Calculated properties

Ba2O8V2Zn (space group P2_1/c) | PBE+D3 | length of lattice vector a 7.919 angstrom | cell parameter along the b axis 16.164 angstrom | c lattice constant 6.182 angstrom | lattice parameter β 90.39 deg
AsS2Tl (space group P2_1/c) | DFT-r2SCAN | cell volume per atom 27 Å³ per atom; vs measured: volume = 25.65 Å³/atom (diffraction)
rock-salt vanadium(II) oxide | LAK | formation energy -2.3 eV/atom; vs measured: formation enthalpy = -2.24 eV/atom (face-centred cubic, NaCl type, 298 K)
B1 strontium monoselenide | r2SCAN+D3 | cell volume per atom 30 Å³ per atom; vs measured: volume = 30.23 Å³/atom (diffraction)
NZP-type O12P3RbTi2 | r2SCAN+D4, Reuss's bound, as under hydrostatic pressure | compression modulus 124 GPa; vs measured: bulk modulus = 104 GPa (R-3c, single crystal, high-pressure single-crystal XRD)
Ba2O6TaYb (space group Fm-3m) | PBE+D3 | length of lattice vector a 8.416 angstrom; vs measured: a = 8.39 Å (diffraction)
1:2 ordered perovskite barium magnesium niobium oxide | r2SCANh | optical permittivity ε_opt 4.29
LiSrAlF6 (space group P-31c) | r2SCAN+D4 | formation energy -3.9 eV/atom
CaTa4O11 (space group P6322) | r2SCAN+D4 | cell volume per atom 13 Å³ per atom; vs measured: volume = 12.81 Å³/atom (diffraction)
hübnerite (manganese tungsten oxide) | RPBE (remark: the highest polar mode's) | TO phonon frequency at Γ 785 1/cm
NaO6ScSe2 (space group Pnma), at the r2SCAN geometry | B3LYP | calculated minimum direct energy gap 5.81 eV; vs measured: optical gap = 5.5 eV (298 K, UV-vis diffuse reflectance)
half-Heusler TiNiSn (space group F-43m) | r2SCAN0 | length of lattice vector a 5.859 angstrom; vs measured: a = 5.93 Å (half-Heusler, powder)
CsTe3TmZn (space group Cmcm) | r2SCAN0 (remark: 4f levels left out) | calculated E_gap 3.0 eV
wurtzite silver monoiodide | r2SCAN-L | length of lattice vector a 4.675 angstrom | c lattice constant 7.633 angstrom; vs measured: a = 4.594, c = 7.51 Å (wurtzite)
zircon-type YAsO4 (space group I41/amd), on the r2SCAN structure | G₀W₀@PBE | calculated E_gap 6.8 eV
BaF4Fe (space group Cmc2_1) | BLYP | formation energy -3.1 eV/atom